Calculated properties

PBE0 predicts that ZrGeO4 (space group I41/a) has a calculated band gap of 6.59 eV.
hybrid DFT (HSE06) predicts that orthorhombic FeLaO3 (structure optimized with r2SCAN+U) has a calculated band gap of 3.65 eV.
optB86b-vdW predicts that Li2Mo2O5(SeO3)2 (space group Pmn21) has a calculated band gap of 2.39 eV.
DFT-PBEsol gives Nb3Se5Cl7 (space group P21/m) a calculated band gap of 0.87 eV. In the lab, it shows a band gap of 1.49 eV (monoclinic, 300 K).
G0W0@HSE06 gives NaB15 (space group Imma) (using the HSE06-relaxed structure) a calculated band gap of 0.87 eV.
r2SCANh predicts that zircon (ZrSiO4) has a calculated band gap of 6.22 eV. Experiment gives it a band gap of 7.1 eV (estimate from synchrotron-excited luminescence spectra).
G0W0@r2SCAN, plus r2SCAN's shift by spin-orbit coupling gives orthorhombic LaInO3 (space group Pnma) (on the r2SCAN structure) a calculated band gap of 4.70 eV.
hybrid DFT (HSE06) gives Bi3(TeO6)(BO3) (space group P63) (on the r2SCAN structure) a calculated band gap of 4.03 eV.
G0W0@r2SCAN, plus r2SCAN's shift by spin-orbit coupling gives rock-salt YN (space group Fm-3m) (on the r2SCAN structure) a calculated band gap of 1.10 eV. As measured, it has a band gap of 1.5 eV.
revPBE predicts that InYBa2Se5 (space group Cmc21) has a calculated band gap of 1.28 eV. Experiment gives InYBa2Se5 (Cmc21) a band gap of 2.31 eV (powder, diffuse reflectance).
HSE06, corrected for spin-orbit coupling gives cotunnite-type PbBr2 a calculated band gap of 2.93 eV. Experiment gives it an optical gap of 3.97 eV (8 K, polarized reflectance).
r2SCAN+D3 gives EuWO4 (space group I41/a) (remark: D3 may have made this false) a calculated band gap of 0.23 eV.